Calculated properties

In the lab, YOCl (P4/nmm) shows a volume of 16.75 Å³/atom (diffraction). Within PET-OMat-S (machine-learned potential), tetragonal YOCl in P4/nmm is found to have an average volume per atom of 17.1 Å³ per atom.
FeVN2Cl2 in P-6m2 was studied in rev-vdW-DF2, where its unit cell dimension a equals 3.172 Å, its unit cell dimension c equals 10.54 Å, its mass per unit volume equals 3.720 g/cc, its mean nearest-neighbor separation equals 2.045 Å, its min. Fe–1NN distance equals 2.415 Å and its d<sub>max</sub> from Fe to its first coordination shell equals 2.415 Å.
Experiment gives Fe (fcc, Fm-3m) a saturation moment per atom of 2.5 μB (film, metastable fcc, epitaxial, high-spin, lattice constant 3.65 A). austenite (Fe) was studied in WC (remark: not the ground state), where its magnetization M equals 0.90 μB per atom.
Ti2SnO6 in C2 (-1% biaxial strain in the (001) plane) was studied in r2SCAN, where its average electron effective mass equals 1.87 m_e.
Within PBEsol, Ge1 Hf1 O6 Ta1 in Imm2 (P = 15 GPa) is found to have a N(E) within ~0.2 eV of E<sub>F</sub> of 0.094 states/eV per atom.
La1 Ni2 S6 Y1 in P4/mmm was studied in PET-MAD-S 1.6 (machine-learned potential) (remark: without LO-TO splitting), where its highest-frequency Γ mode without LO–TO splitting equals 431 cm-1.
Within r2SCAN, Cd1 Se1 Te2 Zn2 in Cm (biaxially strained by +2.4% in the (010) plane) is found to have an average volume per atom of 29.4 Å³ per atom.
Al1 As2 Ga2 P1 in C2 was studied in GFN1-xTB (tight binding), where its average volume per atom equals 22.7 Å³ per atom.